Computed values

Hf3TaAs (Pm-3m) by r2SCAN → lowest q = 0 optical phonon frequency ν_opt (minus sign if imaginary) -69.31 1/cm
α-Bi2O5Se, +1.6% strain applied along the [001] axis by r2SCAN+D3(BJ)-ATM → volume per atom 16.0 Å^3/atom; vs measured: unstrained Bi2O5Se (Aem2): volume 15.91 Å³/atom (293 K, diffraction)
Ge2In2La (P-3m1, trigonal) by PBEsol → electron-phonon resistivity at 300 K 57.7 μΩ-cm
Ga4SSe3 (P63mc, hexagonal), (0001) plane strained biaxially by +1.2% by SevenNet-0+D3(BJ) (machine-learned potential) → volume per atom 24.5 Å^3/atom
Ag4Cl3I (Pm-3m, cubic) by r2SCAN → directionally averaged hole effective mass (harmonic mean) 0.479 m₀, Γ-point frequency of the computational cell's topmost phonon branch 156.7 1/cm, mixing enthalpy with respect to Fm-3m AgCl and Fm-3m AgI 19.88 meV/atom
Cl2HIn (R-3m, rhombohedral) by r2SCAN → lowest q = 0 optical phonon frequency ν_opt (minus sign if imaginary) -63.87 1/cm, mean electronic dielectric constant ε∞ 2.895, orientationally averaged refractive index in the long-wavelength limit 1.701, optical birefringence (extraordinary minus ordinary) 0.069
Cd3Zr (P4/mmm, tetragonal) by rSCAN → enthalpy of formation -0.11 eV per atom
As3Sc6Se2Te (C2/m, monoclinic) by PBEsol → DOS within ~0.4 eV of EF 0.425 states/eV per atom
CLu4S3 (I4/mmm, tetragonal) by N12 → DOS within ~0.2 eV of EF 0.269 states/eV per atom
AlAs4Ga2In (C2/m, monoclinic) by optB88-vdW → DOS within ~0.2 eV of EF 0.391 states/eV per atom
LuPb (Cmcm, orthorhombic) by HISS → lowest q = 0 optical phonon frequency ν_opt (minus sign if imaginary) 29.22 1/cm
AlO4V (F-43m, cubic) by CHGNet 0.3.0 (machine-learned potential) → volume per atom 21.7 Å^3/atom
La2MgSc (Pmm2, orthorhombic) by PET-OMat-S (machine-learned potential) → polycrystalline shear modulus in the Voigt-Reuss-Hill approximation 17.19 GPa, Young's modulus (Voigt–Reuss–Hill average) 42.59 GPa, Poisson's ratio (Voigt–Reuss–Hill average) 0.239, longitudinal sound speed in the polycrystalline material 3.226 km/s, aggregate shear-wave velocity VS 1.889 km/s, Debye temperature from elastic wave velocities 200.9 K
InTi7 (Fm-3m, cubic) by HSE06 (remark: doubtful: the average over energy may be far from the value at the Fermi level itself, and can even change the other way) → DOS within ~0.2 eV of EF 0.883 states/eV per atom
TaRhZn2 (P4mm) by PBEsol → Debye temperature from elastic wave velocities 317.9 K
AgCuGeSe4Zn (I-4, tetragonal) by PET-OMat-S (machine-learned potential) → polycrystalline shear modulus in the Voigt-Reuss-Hill approximation 22.07 GPa, Young's modulus (Voigt–Reuss–Hill average) 58.36 GPa, single-crystal elastic constant C11 73.19 GPa, single-crystal elastic constant C12 44.28 GPa, single-crystal elastic constant C13 46.02 GPa, single-crystal elastic constant C33 72.61 GPa